Calculated properties

zinc blende gallium arsenide in F-43m, #216, biaxially strained by -1.5% in the (110) plane
functional: LDA
mean atomic volume: 21.7 A^3/atom
experiment: unstrained GaAs (F-43m): volume = 22.59 Å³/atom (diffraction)

ordered W0.5Mo0.5O3 in P21, #4, biaxially strained by +0.8% in the (001) plane
functional: r2SCAN
theoretical band gap: 1.52 eV

Ge2CO6 in C2, -1.6% biaxial strain in the (001) plane
functional: HSE06@PBE
theoretical minimum direct band gap: 5.875 eV

palladium gold silver antimonide (PdAu2Ag2Sb) in P-4m2, #115, applied [110]–[001] shear of +3%
functional: LDA
mean NN distance: 2.686 Å
shortest Pd–neighbor distance in the first coordination shell: 2.664 Å
longest Pd–X distance (X = first-shell neighbor): 2.966 Å

Ti4CN3 in Pmmm, #47
functional: GFN1-xTB (tight binding)
mean atomic volume: 9.4 A^3/atom

Cd4HgSe2Te3 in Imm2, +1% biaxial strain in the (100) plane
functional: HSE06+D3(BJ)
theoretical minimum direct band gap: 0.903 eV

NaNO2 in Imm2
functional: PBE
lowest ω_opt(Γ) (< 0 if imaginary): 128.2 1/cm

Cd2TiSnO6 in R3, +1% biaxial strain in the (0001) plane
functional: r2SCAN
energy difference ΔE with respect to the unstrained lattice: 2.471 meV per atom
avg. in-plane stress (+ = tension): 3.282 GPa

magnesium bismuth oxide (Mg4Bi2O9) in P-3c1, #165
functional: HSE06
theoretical minimum direct band gap: 2.553 eV

Al2Ga2AsSb3 in Pm, #6
functional: MACE-MPA-0 (machine-learned potential)
Θ_D (elastic): 261.0 K

LuCuSn intermetallic in P63mc, #186
functional: r2SCAN
mean atomic volume: 20.5 A^3/atom

zirconium diarsenide (ZrAs2) in Pnma, #62, biaxially strained by +4.5% in the (100) plane
functional: PET-OMAD-S (machine-learned potential)
mean atomic volume: 19.8 A^3/atom
experiment: unstrained ZrAs2 (Pnma): volume = 18.87 Å³/atom (diffraction)

SRO (SrRuO3) in C2/m, #12, biaxially strained by +1% in the (100) plane
functional: PBE
longest Ru–X distance (X = first-shell neighbor): 2.019 Å
lattice strain perpendicular to the (100) planes: -1.643 %

corundum-type rhodium(III) oxide, +3% biaxial strain parallel to (0001), zero out-of-plane strain
functional: PET-OMat-S (machine-learned potential)
lowest ω_opt(Γ) (< 0 if imaginary): 170.6 1/cm

Sb6C5Se5 in Cm, #8
functional: PBEsol
average distance from the Se site to its first coordination shell: 2.719 Å

CdIn2SiO6 in I4/m, on the lattice of MgIn2SiO6
functional: LDA
mean NN distance: 1.815 Å
⟨d_NN⟩ (Cd site, 6-fold coordination): 2.096 Å